crystal  space group  theory  result  measured
C15 Ni₂Ca  Fd-3m, No. 227  PBEsol  calculated density 5.927 g/cm^3; mean NN distance 2.642 Å; cell parameter a 7.067 Å; average Ni-site bond length (6 nearest neighbors) 2.499 Å  a = 7.251 Å (cubic Laves phase, powder, X-ray diffraction)
CaCdO2  P4/mmm  PBEsol  calculated density 5.767 g/cm^3; mean NN distance 2.364 Å; mean bond length at the Cd site for 6-fold coordination 2.368 Å; mean bond length at the Ca site for 6-fold coordination 2.368 Å  -